Simulation summary

Task: estimate the LDA result for Ba2AgCuTe2F2 [P-4m2].
Answer: cell volume per atom 22 Å^3/atom

Q: What does GGA-PBEsol give for Zr2CrWTa4C8 [P-1] ((001) biaxial strain, ε = -1.5%)?
A: The cell volume per atom is 11 Å^3/atom.

Task: estimate the GGA-PBEsol result for Lu2Ni3MnGe4 [P-4m2].
Answer: cell volume per atom 15 Å^3/atom

Task: estimate the SOGGA11 result for TaIr3Al2 [P63/mmc].
Answer: cell volume per atom 15 Å^3/atom

Task: estimate the GGA-PBEsol result for rutile iridium oxide.
Answer: cell volume per atom 11 Å^3/atom
Experimentally, it has a volume of 10.68 Å³/atom (diffraction).

Q: What does r²SCAN give for SrGeV2O8 [P-3]?
A: The cell volume per atom is 14 Å^3/atom.

Q: What does BEEF-vdW give for Cu2HfTe3 [C2/m] (-3.6% uniaxial strain along [100])?
A: The cell volume per atom is 25 Å^3/atom.
In the lab, unstrained Cu2HfTe3 (C2/m) shows a volume of 24.42 Å³/atom (diffraction).

Q: What does BLYP give for CuGaSi2O6 [R3] ((0001) biaxial strain, ε = +2%)?
A: The cell volume per atom is 10 Å^3/atom.